tetragonal Zn3BeTe4 in I-42m, #121 (-1% biaxial strain in the (001) plane) was studied in PBEsol, where its lowest optical phonon frequency at Γ (imaginary shown as negative) equals 58.69 cm-1, its ε_∞ (isotropic average) equals 8.630, its mean long-wavelength refractive index equals 2.938 and its double refraction (n_e − n_o) equals 0.008.
Within mBEEF, tetragonal Cu2As in P4/nmm, #129 is found to have a calculated energy gap of 0.0 eV.
tetragonal SnZn2SiP4 in I-4, #82 was studied in r2SCAN, where its ρ equals 4.026 g/cc, its mean nearest-neighbour (NN) spacing equals 2.323 Å, its unit cell dimension a equals 5.511 Å, its c-axis lattice parameter equals 10.90 Å and its average distance from the P site to its first coordination shell equals 2.265 Å.
orthorhombic Zr3MgN in Pmmm, #47 (-1.2% biaxial strain in the (100) plane) was studied in PET-OMAD-S (machine-learned potential), where its lowest optical phonon frequency at Γ (imaginary shown as negative) equals 137.6 cm-1.
Within PET-OMat-S (machine-learned potential), orthorhombic FeWV4 in Cmmm, #65 is found to have a Voigt–Reuss–Hill shear modulus of 77.98 GPa, a VRH-averaged elastic modulus E of 207.8 GPa, a ν_H of 0.332, a longitudinal wave velocity of the polycrystalline aggregate of 5.798 km/s, a v_t (polycrystal) of 2.905 km/s and an elastic Debye temperature θ_D of 409.6 K.
scheelite-type scandium vanadate was studied in HSE06, where its calculated energy gap equals 4.0 eV. Measurements on ScVO4 (I41/amd) find an optical gap of 3.49 eV (77 K, lowest band of the luminescence excitation spectrum).
trigonal Zn2Cu2ZrSr in P-3m1, #164 was studied in PBEsol, where its formation energy per atom equals -0.2 eV per atom.
triclinic Au2BaSiS3Se in P1, #1 was studied in HSEsol, where its calculated direct band gap equals 2.156 eV.
hexagonal NiRhTa in P6_3/mmc, #194 was studied in PBEsol, where its C44 equals 66.13 GPa, its polarization-averaged intraband plasma energy equals 2.592 eV, its free-carrier plasma energy in the ab plane equals 2.726 eV, its bare c-axis plasma frequency ω_p,c equals 2.301 eV, its ρ × λ (directional average) equals 32.65 10⁻¹⁶ Ω m² and its basal-plane ρλ equals 30.71 10⁻¹⁶ Ω m².
cubic TiCo2Nb in Fm-3m, #225 was studied in HSE03, where its calculated energy gap equals 0.0 eV.
tetragonal PtRh2Cu in I4/mmm, #139 was studied in r2SCAN, where its formation energy per atom equals 0.0 eV per atom.
Within PBEsol, HfWGa4 in F-43m is found to have a formation energy per atom of 0.0 eV per atom.
Within HSE06, rhombohedral Bi2Pb3S6 in R-3m, #166 is found to have a calculated direct band gap of 1.150 eV.
Within RS-DDH, monoclinic LaCa4B3O10 in Cm, #8 is found to have a calculated direct band gap of 7.491 eV.
Within SevenNet-0 (machine-learned potential), tetragonal AlPt2MgCa in I-4m2, #119 is found to have a lowest optical phonon frequency at Γ (imaginary shown as negative) of 75.88 cm-1.
Within PBEsol, AgSc2In in P4/mmm is found to have a K_0 of 83 GPa.
Within LDA, cubic AlInTlAgF6 in F-43m, #216 (remark: doubtful: the cell and its end members may not have kept one structure) is found to have an AgTl2AlF6–AgIn2AlF6 mixing energy (Fm-3m endmembers as reference) of -0.198 meV per atom.
Within HSE06, PdNi2Sn4 in R-3m (at 16 GPa) is found to have a density of states within about 0.2 eV of the Fermi energy of 0.238 states/eV per atom.
orthorhombic AgAlS2 (silver aluminium sulfide) in Pna2_1, #33 was studied in LDA, where its volume per atom equals 20 Å3/atom. As measured, AgAlS2 (P3m1) has a volume of 18.14 Å³/atom (diffraction).
SrCO3 in R3m (+1% uniaxial strain along [1-100]) was studied in BEEF-vdW, where its E(ε) − E(0) equals 0.364 meV per atom and its axial stress under uniaxial loading (tensile positive) equals 1.002 GPa.
Within r2SCAN, trigonal GaGeIO6 in P312, #149 (on the lattice of GaPbIO6) is found to have a mean nearest-neighbour (NN) spacing of 1.986 Å and a mean distance d_avg of the 6 nearest atoms from the Ge site of 2.516 Å.
BaSr2CaTe4 in P2/m was studied in r2SCAN, where its directionally averaged hole effective mass (harmonic mean) equals 0.386 m_e.
monoclinic In2TlCsI4 in P2/m, #10 was studied in PET-OMat-S (machine-learned potential), where its formation energy per atom equals -0.9 eV per atom.
NbSnS2Se2 in P-6m2 (at 1 GPa) was studied in LDA, where its volume per atom equals 20 Å3/atom.